Simulation summary

ScVMoO7 (No. 2) by r2SCAN+U -> volume per atom 15 A^3/atom
Ge2AsTe3 (No. 71) by r2SCAN+rVV10 -> volume per atom 26 A^3/atom
Li2Gd2Sb2Se9 (No. 55) by r2SCAN+rVV10 -> volume per atom 25 A^3/atom
PrLuO3 (Pnma) by DFT-r2SCAN -> volume per atom 14 A^3/atom
U2RhGa3 (Cm) by DFT-r2SCAN -> volume per atom 20 A^3/atom
YAgGe (No. 189) by DFT-r2SCAN -> volume per atom 21 A^3/atom
C40 vanadium disilicide by revTPSS -> volume per atom 12 A^3/atom; vs measured: volume = 12.82 Å³/atom (diffraction)
U2Co3Al9 (Cmcm) by DFT-r2SCAN -> volume per atom 16 A^3/atom
Cd3TeS2 (Cmc21) by DFT-HSE06 -> volume per atom 28 A^3/atom
PuRhBi (No. 62) by r2SCAN+rVV10 -> volume per atom 23 A^3/atom
Pd3Se4 (No. 166) by r2SCAN+rVV10 -> volume per atom 20 A^3/atom
Lu2MgSe4 (No. 62) by DFT-r2SCAN -> volume per atom 25 A^3/atom
PtZn2Al (P63/mmc) by DFT-r2SCAN -> volume per atom 15 A^3/atom
wurtzite ZnO (P63mc), no spin by DFT-r2SCAN -> volume per atom 12 A^3/atom; vs measured: ZnO (P63mc): volume = 11.80 Å³/atom (diffraction)
Sr8BiZr7O24 (No. 2) by r2SCAN0 -> volume per atom 14 A^3/atom
Ga9As8N (No. 1) by DFT-r2SCAN -> volume per atom 21 A^3/atom
Sr2Zn2I (No. 166) by r2SCAN+rVV10 -> volume per atom 31 A^3/atom
(NH4)8Ti(TeBr6)3Br6 (No. 221) by HSE06+D3 -> volume per atom 17 A^3/atom
Y4IrTe3 (No. 65) by r2SCAN+rVV10 -> volume per atom 28 A^3/atom
Hg2ZnS3 (No. 36) by DFT-r2SCAN -> volume per atom 24 A^3/atom
ordered Hg0.4Cd0.6Se0.2S0.8 (No. 119) by r2SCAN+rVV10 -> volume per atom 26 A^3/atom
CaAlO(BO3) (No. 37) by DFT-r2SCAN -> volume per atom 13 A^3/atom; vs measured: volume = 12.89 Å³/atom (diffraction)
Ba17HgCr12S36 (P1) by DFT-HSE06 -> volume per atom 24 A^3/atom
ordered W0.75Mo0.25 (No. 225) by DFT-r2SCAN -> volume per atom 16 A^3/atom